Computed values

With r2SCAN, we obtain for Ag7ScF12 (R-3) a root-mean-square displacement of Ag along one axis at 298 K of 0.147 Å, a root-mean-square displacement of Sc along one axis at 298 K of 0.120 Å and a root-mean-square displacement of F along one axis at 298 K of 0.180 Å.
With r²SCAN + spin-orbit coupling, we obtain for CaIn2P2 (R-3m) (remark: The undoped crystal's own electrons and holes change the coefficient by 10 μV/K or more up to 10¹⁸ per cm³ at 900 K, and the second set's often at heavier doping and lower temperature too. Those values hang on the gap, and on giving electrons and holes the same relaxation time. r2SCAN usually makes a gap too narrow. HSE06 gives these bands a gap of 1.13 eV) an intrinsic a-axis conductivity per unit relaxation time (σ_a/τ) at T = 600 K of 0.00086 ×10¹⁸ per Ω m s, an intrinsic a-axis conductivity per unit relaxation time (σ_a/τ) at T = 900 K of 0.026 ×10¹⁸ per Ω m s, an intrinsic c-axis conductivity per unit relaxation time (σ_c/τ) at T = 600 K of 0.0031 ×10¹⁸ per Ω m s and an intrinsic c-axis conductivity per unit relaxation time (σ_c/τ) at T = 900 K of 0.083 ×10¹⁸ per Ω m s.
Calculations on mobile electrons in langasite-type Ba3Ga3TaSi2O14 with r²SCAN + spin-orbit coupling yield a 300 K Seebeck coefficient when doped to 1e+18 carriers per cubic centimeter of -457 μV K⁻¹, a 300 K Seebeck coefficient when doped to 1e+19 carriers per cubic centimeter of -263 μV K⁻¹, a 300 K Seebeck coefficient when doped to 1e+20 carriers per cubic centimeter of -106 μV K⁻¹ and a 300 K Seebeck coefficient when doped to 1e+21 carriers per cubic centimeter of -38 μV K⁻¹.
With r2SCAN, we obtain for YCuSi (P63/mmc) a superconducting Tc (mu* = 0.10) of 0.15 K and a superconducting Tc (mu* = 0.16) of 0.00 K.
Calculations on hole carriers in RbNaO (P4/nmm) with HSE06 + spin-orbit coupling yield a maximum PF/τ at room temperature of 17 ×10¹⁰ W/(m K² s), a maximum PF/τ at 600 K of 31 ×10¹⁰ W/(m K² s) and a maximum PF/τ at 900 K of 33 ×10¹⁰ W/(m K² s).
Calculations on KGeON (Pca2_1) (absolute temperature 300 K) with r2SCAN yield a phonon frequency at 50% of cumulative κ_lat (grain size 100 nm) of 75 cm-1 and a phonon frequency at 90% of cumulative κ_lat (grain size 100 nm) of 348 cm-1.
Calculations on Sr3P4 (Fdd2) with r²SCAN+rVV10 yield a root-mean-square displacement of Sr along one axis at 0 K of 0.043 Å and a root-mean-square displacement of P along one axis at 0 K of 0.053 Å.
Calculations on Ag2HgI4 (I-4) with r²SCAN+rVV10 and r²SCAN yield a 16 component of the elastic stiffness tensor in Voigt notation of 0.3 GPa.
With r2SCAN, we obtain for LaCo2B2 (I4/mmm) a percent a-axis strain at 1% volumetric strain of 0.25 and a percentage change in lattice constant c for a volume change of 1% of 0.50.
With r²SCAN+rVV10, we obtain for CsHoSiS4 (P2_12_12_1) (absolute temperature 600 K) a 50% thermal conductivity accumulation frequency of 39 cm-1 and a 90% thermal conductivity accumulation frequency of 146 cm-1.
With r2SCAN, we obtain for Zr2Ni2GaBi (I-42d) (absolute temperature 300 K) a phononic part of the thermal conductivity of 8.3 W/(m K), an isotopically pure κ_ph of 8.4 W/(m K), a lattice contribution to the thermal conductivity with 100 nm grains of 5.0 W/(m K), a lattice contribution to the thermal diffusivity of 3.9 mm²/s, a C_V per unit volume of 2.10 MJ/(m³ K) and a heat-capacity-weighted anharmonic phonon linewidth as a percentage of frequency of 0.59.
With r²SCAN+U, we obtain for CaVSi2O6 (C2/c) a root-mean-square displacement of Ca along one axis at 0 K of 0.049 Å, a root-mean-square displacement of V along one axis at 0 K of 0.039 Å, a root-mean-square displacement of Si along one axis at 0 K of 0.040 Å and a root-mean-square displacement of O along one axis at 0 K of 0.055 Å.
Calculations on Y4Al2O9 (P21/c) with r2SCAN yield a percent a-axis strain at 1% volumetric strain of 0.34, an axial strain ε_b (%) at a volume strain of 1% of 0.32 and a percentage change in lattice constant c for a volume change of 1% of 0.35.
With r²SCAN+rVV10, we obtain for Ba2ZnSi2S7 (C2/c) a mean Ba on-site force constant of 63 N/m, a mean Zn on-site force constant of 120 N/m, a mean Si on-site force constant of 309 N/m and a mean S on-site force constant of 147 N/m.
With r2SCAN, we obtain for BaC2O4·H2O (C2/m) an average volume per atom of 12 A^3/atom. Measurements on BaC2O4·H2O (C2/m) find a volume of 11.55 Å³/atom (293 K, diffraction).
With HSE06 + spin-orbit coupling, we obtain for hole carriers in PtP2O6F2 (P-3) (remark: The holes are so heavy that they may hop rather than move in bands, which the calculation assumes) a 600 K Seebeck coefficient when doped to 1e+18 carriers per cubic centimeter of 875 μV K⁻¹, a 600 K Seebeck coefficient when doped to 1e+19 carriers per cubic centimeter of 677 μV K⁻¹, a 600 K Seebeck coefficient when doped to 1e+20 carriers per cubic centimeter of 478 μV K⁻¹ and a 600 K Seebeck coefficient when doped to 1e+21 carriers per cubic centimeter of 278 μV K⁻¹.